First-principles data

| Formula | Symmetry | Case | Theory | Remark | Result | experimental value |
|---|---|---|---|---|---|---|
| ZrMoPI | No. 25 | - | DFT-r2SCAN | doubtful: it includes the strain energy of another functional's geometry | formation energy per atom -0.45 eV/atom | - |
| Fe-Pd-Ni compound FePdNi2 | No. 160 | -1% uniaxial deformation along [0001] | EAM (force field) | - | E_strain 0.826 meV/atom; uniaxial tensile stress (negative in compression) -2.168 GPa | - |
| Ti | Im-3m | - | DFT-r2SCAN | - | volume per atom 17.2 A^3/atom | volume = 17.68 Å³/atom (298 K, diffraction) |
| CdB4Ga | No. 47 | - | PET-MAD-S 1.6 (machine-learned potential) | - | formation energy per atom 0.43 eV/atom | - |
| tetradymite-type Sb2SeTe2 | No. 166 | - | PBE+D3(BJ) | - | formation energy per atom -0.19 eV/atom | - |
| Ag6GeCrS8 | No. 6 | - | PET-OMat-S (machine-learned potential) | - | arithmetic mean of the Voigt and Reuss shear moduli 12.23 GPa; Hill-averaged Young's modulus 34.02 GPa; Poisson's ratio (Voigt–Reuss–Hill average) 0.391; aggregate compressional wave velocity VP 3.796 km s⁻¹; shear sound speed (polycrystalline) 1.606 km s⁻¹; Debye temperature from elastic constants 191.5 K | - |
| Al4TeSe2S | No. 156 | -1.6% uniaxial deformation along [1-100] | PBE+D3(BJ) | doubtful: the gap is so narrow that the bands may be inverted | hole conductivity effective mass (directional harmonic mean) 0.306 m_e | - |
| rock salt sodium fluoride | No. 225 | - | PET-OMat-S (machine-learned potential) | without LO-TO splitting | ω_max(Γ) 226 cm⁻¹ | highest zone-centre phonon = 250.5 cm⁻¹ |
| InAlO3 (indium aluminum oxide) | No. 161 | - | DFT-PBEsol | without LO-TO splitting | ω_max(Γ) 668 cm⁻¹ | - |
| 2H-niobium disulfide | No. 194 | - | GFN1-xTB (tight binding) | - | mean density of states in a window of roughly ±0.2 eV centred on EF 1.459 states/eV per atom | - |
| W2MoO9 (tungsten molybdenum oxide) | No. 65 | - | PET-OMAD-S (machine-learned potential) | - | lowest zone-center optical phonon frequency (negative if imaginary) -305.2 cm⁻¹ | - |
| Sr3MnTa2O9 (strontium manganese tantalum oxide) | No. 164 | - | PBE+U | - | volume per atom 13.7 A^3/atom | - |
| Ga3Al2BN6 | No. 8 | - | DFT-PBEsol | - | formation energy per atom -0.86 eV/atom | - |
| Ca2ZrTiO6 | P4/mmm | - | MACE-MPA-0 (machine-learned potential) | without LO-TO splitting | ω_max(Γ) 829 cm⁻¹ | - |
| Rh-Ir-Al compound RhIrAl2 | No. 123 | - | DFT-r2SCAN | - | mean density of states in a window of roughly ±0.2 eV centred on EF 0.255 states/eV per atom; ⟨vF⟩ 4.640 10⁵ m/s | - |
| AlInN2 (aluminum indium nitride) | No. 6 | - | DFT-PBEsol | - | mass per unit volume 6.730 g/cm3; mean nearest-neighbor separation 2.118 Å; cell parameter a 5.367 Å; b lattice parameter 3.076 Å; c 7.614 Å; lattice angle β of the conventional cell 90.07 deg | - |